Q: What does DFT-HSE06 give for CaCdGa₃ [No. 22]?
A: The DOS within ~0.4 eV of E_F is 0.197 states/eV per atom.

Task: estimate the DFT (LDA) result for strontium digallide [No. 194].
Answer: DOS within ~0.4 eV of E_F 0.239 states/eV per atom

Task: estimate the EV93 result for AlB2-type MnB2 [P6/mmm] (+1.5% uniaxial strain along [1-100]).
Answer: DOS within ~0.4 eV of E_F 0.212 states/eV per atom and maximum site-projected spin moment 2.671 Bohr magnetons
In experiments on unstrained MnB2 (P6/mmm), the ordered moment is 2.6 μB (powder, for Mn, neutron diffraction).

Task: estimate the DFT-r2SCAN result for TiAlMoNi [No. 35].
Answer: DOS within ~0.4 eV of E_F 0.818 states/eV per atom and Γ-point frequency of the computational cell's topmost phonon branch 346.7 cm^-1

Task: estimate the DFT-HSE06 result for WMo₂O₈ [No. 164].
Answer: DOS within ~0.4 eV of E_F 0.215 states/eV per atom

Task: estimate the vdW-DF3-opt1 result for HfTiTe6 [Pm].
Answer: DOS within ~0.4 eV of E_F 0.374 states/eV per atom and mixing enthalpy with respect to P21/m HfTe₃ and P21/m TiTe₃ 5.199 meV/atom

Q: What does optB86b-vdW give for AgCuZn₂ [No. 59]?
A: The DOS within ~0.4 eV of E_F is 0.290 states/eV per atom.

Q: What does DFT-r2SCAN give for RuPdP [No. 216] (remark: doubtful)?
A: The DOS within ~0.4 eV of E_F is 0.469 states/eV per atom.

Q: What does BEEF-vdW give for Sr2Bi3 [C2/m]?
A: The DOS within ~0.4 eV of E_F is 0.456 states/eV per atom.

Task: estimate the DFT-PBEsol result for Ru4Ni2Al5Ga [I4/mmm].
Answer: DOS within ~0.4 eV of E_F 0.585 states/eV per atom, Voigt–Reuss–Hill shear modulus 106.8 GPa, modulus of elasticity (Hill average) 272.2 GPa, mixing enthalpy with respect to P4/mmm Ru₂NiAl₃ and P4/mmm Ru₂NiGa₃ 1.653 meV/atom, ν_VRH 0.275 and polycrystalline longitudinal elastic wave velocity v_l 6.612 km s⁻¹

Q: What does DFT (LDA) give for AlAg [No. 59]?
A: The DOS within ~0.4 eV of E_F is 0.242 states/eV per atom.

Task: estimate the DFT-PBEsol result for TiAg [No. 187] (3/3 superlattice).
Answer: DOS within ~0.4 eV of E_F 0.862 states/eV per atom, direction-averaged Drude plasma frequency 3.081 eV, ab-plane unscreened plasma frequency 3.442 eV, intraband plasma energy for polarisation parallel to the c axis 2.185 eV, mean ρ_0 × λ over crystal directions 18.43 10⁻¹⁶ Ω m² and ρλ perpendicular to the c-axis 14.60 10⁻¹⁶ Ω m²